Calculated properties

We ran PBE on tetragonal Sn2Al (space group I4/mmm) (-3% uniaxial strain along [110]) and found that its lattice constant a is 3.418 angstrom, its cell length c is 12.62 angstrom, its mass density is 5.973 g cm⁻³, its average distance from each atom to its closest neighbor is 3.001 angstrom, its minimum distance from Sn to its nearest neighbors is 3.001 angstrom and its d_max from Sn to its first coordination shell is 3.139 angstrom. When rhombohedral Bi8Te9 (space group R-3m) is calculated with PBE+D3(BJ), the volume per atom is 34 Å³/atom. Experimentally, Bi8Te9 (R-3m) has a volume of 34.02 Å³/atom (diffraction). We ran PBE on rhombohedral LaLuAl2O6 (space group R32) (-2.4% biaxial strain in the (0001) plane) and found that its volume per atom is 10 Å³/atom. When VNbO4 (space group Cmmm) (-1.2% uniaxial strain along [100]) is calculated with PBEsol, the magnetization M is 0.3 μB per atom. We ran r²SCAN on rock-salt LiCl (space group Fm-3m) (-1% biaxial strain in the (110) plane) and found that its E_strained − E_unstrained is 0.899 meV/atom and its direction-averaged in-plane stress σ_ip (positive for tension) is -0.804 GPa. We ran PBEsol on rhombohedral Al5AsSb4 (space group R3m) (+2% biaxial strain in the (0001) plane) and found that its out-of-plane strain normal to (0001) is -1.104 %. We ran PET-OMAD-S (machine-learned potential) on orthorhombic Sc5InN6 (space group Cmmm) (+1.5% biaxial strain in the (100) plane) and found that its E_strained − E_unstrained is 6.347 meV/atom and its direction-averaged in-plane stress σ_ip (positive for tension) is 5.758 GPa. We ran r²SCAN on orthorhombic NbCoCu (space group Imma) (+1.6% biaxial strain in the (001) plane) and found that its magnetization M is 0.6 μB per atom. When orthorhombic indium bismuthide (space group Immm) is calculated with PBEsol, the lattice constant a is 3.269 angstrom, the cell length b is 5.719 angstrom, the cell length c is 6.209 angstrom, the mass density is 9.263 g cm⁻³, the average distance from each atom to its closest neighbor is 3.105 angstrom and the shortest interatomic distance involving Bi is 3.105 angstrom. When Na2CaH2Cl2 (space group P4/mmm) is calculated with LDA, the m_h* (harmonic average over directions) is 0.972 m_0. When MgHgSeTe (space group R3m) is calculated with r²SCAN, the calculated lowest direct bandgap is 0.659 eV. We ran PBE on trigonal Sn3Pb3Si2 (space group P3m1) (+2% uniaxial strain along [1-100]) and found that its lattice constant a is 4.650 angstrom, its cell length c is 15.17 angstrom, its mass density is 6.127 g cm⁻³, its average distance from each atom to its closest neighbor is 2.768 angstrom, its minimum distance from Si to its nearest neighbors is 2.659 angstrom and its d_max from Si to its first coordination shell is 2.811 angstrom. When monoclinic silicon disulfide (space group P21/c) (+1.5% biaxial strain in the (100) plane, other dimensions held) is calculated with PBE+D3(BJ), the average distance from each atom to its closest neighbor is 2.141 angstrom, the minimum distance from S to its nearest neighbors is 2.139 angstrom and the d_max from S to its first coordination shell is 2.152 angstrom. We ran PBE on orthorhombic BaLaAl8 (space group Cmmm) and found that its mass density is 3.629 g cm⁻³, its average distance from each atom to its closest neighbor is 2.805 angstrom, its lattice constant a is 6.359 angstrom, its cell length b is 11.10 angstrom, its cell length c is 6.383 angstrom and its avg. NN distance at the La site (16 neighbors) is 3.502 angstrom. When rhombohedral ReCuPt4Ga2 (space group R-3m) is calculated with PET-OMat-S (machine-learned potential), the formation enthalpy is -0.1 eV atom⁻¹. When CdZnTe2 (space group P3m1) is calculated with r²SCAN, the volume per atom is 32 Å³/atom. When trigonal GaVC2 (space group P3m1) is calculated with PBE, the m_h* (harmonic average over directions) is 0.789 m_0. When orthorhombic In5GaSbBi5 (space group Pmm2) (+2% uniaxial strain along [010]) is calculated with revPBE+D3(BJ), the N(E) within ~0.4 eV of E_F is 0.367 states/eV per atom. When MoGeSi (space group I4mm) (+2.4% biaxial strain in the (001) plane, other dimensions held) is calculated with PBEsol, the average distance from each atom to its closest neighbor is 2.626 angstrom, the minimum distance from Ge to its nearest neighbors is 2.607 angstrom and the d_max from Ge to its first coordination shell is 2.734 angstrom. When FeB-type zirconium monosilicide is calculated with LDA, the volume per atom is 17 Å³/atom. Experiment gives it a volume of 17.41 Å³/atom (diffraction). When zinc-blende AlAs (space group F-43m) (-1.2% uniaxial strain along [001]) is calculated with PBE, the m_h* (harmonic average over directions) is 0.259 m_0, the E_strained − E_unstrained is 0.773 meV/atom and the σ (uniaxial, tension positive) is -0.847 GPa. When TaNbCN (space group P4/mmm) is calculated with r²SCAN, the N(E) within ~0.2 eV of E_F is 0.388 states/eV per atom and the mean carrier speed at the Fermi energy is 8.680 10⁵ m/s. We ran MACE-MPA-0 (machine-learned potential) on MgGeO3 (space group C2/m) (-1% biaxial strain in the (001) plane) and found that its E_strained − E_unstrained is 1.846 meV/atom and its direction-averaged in-plane stress σ_ip (positive for tension) is -2.659 GPa. We ran PET-OMAD-S (machine-learned potential) on tetragonal CaHfAu2Sn4 (space group P4/mmm) and found that its volume per atom is 22 Å³/atom. We ran SevenNet-l3i5 (machine-learned potential) on rhombohedral antimony (-2.25% uniaxial strain along [1-100]) and found that its volume per atom is 32 Å³/atom. Measurements on unstrained Sb (R-3m) find a volume of 30.20 Å³/atom (diffraction). We ran TPSS on rutile GeO2 (space group P42/mnm) (at 3 GPa) and found that its lowest q = 0 optical phonon frequency ν_opt (minus sign if imaginary) is 134.7 cm^-1. When CaCo2O4 (space group Cmcm) (-1.5% biaxial strain in the (001) plane) is calculated with LDA, the d_max from Co to its first coordination shell is 2.028 angstrom and the out-of-plane strain normal to (001) is 1.417 %. We ran PBEsol on monoclinic Y2Sc3N5 (space group C2/m) and found that its volume per atom is 12 Å³/atom. When a sheet of NiO8Cl2 (+1% biaxial strain in its plane) is calculated with PBEsol+U, the maximum local spin moment is 1.726 μ_B, the E_strained − E_unstrained is 0.603 meV/atom and the mean in-plane 2D stress (positive = tensile) is 0.513 N/m. When cubic GdPtHgZn (space group F-43m) is calculated with r²SCAN (remark: doubtful: it includes the strain energy of another functional's geometry), the formation enthalpy is -0.5 eV atom⁻¹. When tetragonal Li4SrSe2F2 (space group P4/mmm) is calculated with PBE+D3(BJ), the mass density is 2.752 g cm⁻³, the average distance from each atom to its closest neighbor is 2.314 angstrom, the lattice constant a is 4.071 angstrom, the cell length c is 11.34 angstrom and the avg. NN distance at the Li site (2 neighbors) is 2.094 angstrom. We ran PBEsol on trigonal Cd2MgSe3 (space group P3m1) and found that its formation enthalpy is -0.8 eV atom⁻¹.